First-principles data

Within HSE06 hybrid DFT, aluminium trifluoride (AlF3) (#191) is found to have a calculated bandgap energy of 10.1 eV. In experiments on AlF3 (R-3c), the band gap is 11.0 eV (approximate value).
Cs3RbAgAu3 (#166) was studied in HSE06 hybrid DFT, where its calculated bandgap energy equals 0.0 eV.
CaPbTi2O6 (#25) was studied in HSE06 hybrid DFT, where its calculated bandgap energy equals 4.0 eV.
Within B3LYP, potassium isocyanate (KOCN) (#160) is found to have a calculated bandgap energy of 6.0 eV.
Within r2SCAN meta-GGA, BeSi2As2 (I-4m2) is found to have a calculated bandgap energy of 0.8 eV.
Within HSE06 hybrid DFT, NaCo(CO3)2 (#147) is found to have a calculated bandgap energy of 4.1 eV.
tricalcium divanadate (Ca3V2O8) (#12) was studied in HSE06 hybrid DFT, where its calculated bandgap energy equals 5.1 eV. Experiment gives Ca3V2O8 (R3c) an optical gap of 3.55 eV (powder, UV-vis diffuse reflectance onset).
NbMo2Al (#131) was studied in r2SCAN meta-GGA, where its calculated bandgap energy equals 0.0 eV.